DFT results

Sc2BiAlO6 [R3] (+1% uniaxial strain along [0001]) was studied in r2SCAN meta-GGA, where its calculated smallest direct gap equals 2.984 eV.

Within HSEsol, AlScSb<sub>2</sub> [P3m1, trigonal] (under 4 GPa pressure) is found to have a calculated smallest direct gap of 1.829 eV.

Within HSE06@PBE, potassium tantalum oxide [Pm-3m, cubic] is found to have a calculated smallest direct gap of 4.564 eV. Measurements on KTaO3 (Pm-3m) find a smallest direct gap of 4.35 eV (single crystal, spectroscopic ellipsometry).

Y<sub>2</sub>S<sub>2</sub>Te [I4<sub>1</sub>md, tetragonal] was studied in HSE06@PBE, where its calculated smallest direct gap equals 2.809 eV.

alpha-cesium chloride [Pm-3m, cubic] ((111) biaxial strain, ε<sub>∥</sub> = +1%, ε<sub>⊥</sub> = 0) was studied in GW (G0W0 from PBE), where its calculated smallest direct gap equals 7.784 eV. Experimentally, unstrained CsCl (CsCl type, Pm-3m) has a band gap of 8.3 eV (mostly low-temperature values).

Within DFT (PBE), Mo<sub>3</sub>WSe<sub>2</sub>Te<sub>6</sub> [Imm2, orthorhombic] is found to have a calculated smallest direct gap of 0.704 eV.

Ga2Al2P3As [Amm2] (+1.2% uniaxial strain along [010]) was studied in HSE06@PBE, where its calculated smallest direct gap equals 2.178 eV.

GeBiSb3Te7 [P3m1] (-1.5% biaxial strain in the (11-20) plane) was studied in HSE06@PBE (remark: doubtful: the step to a band edge, which was taken from another method's bands, may not hold here), where its calculated smallest direct gap equals 0.183 eV.

Within B3LYP, InScO<sub>3</sub> [R3c, rhombohedral] is found to have a calculated smallest direct gap of 4.533 eV.

cubic BZO [Pm-3m, cubic] (input structure: Amm2 (No. 38)) was studied in GW (G0W0 from PBE), where its calculated smallest direct gap equals 4.789 eV. In experiments on it, the smallest direct gap is 4.89 eV (cubic perovskite, UV-visible transmittance).

Within HSE06@PBE, BAlAsSb [R3m, rhombohedral] is found to have a calculated smallest direct gap of 1.897 eV.

Within DFT (PBE), TiNiSi [F-43m] (-1.2% biaxial strain in the (110) plane) is found to have a calculated smallest direct gap of 1.177 eV.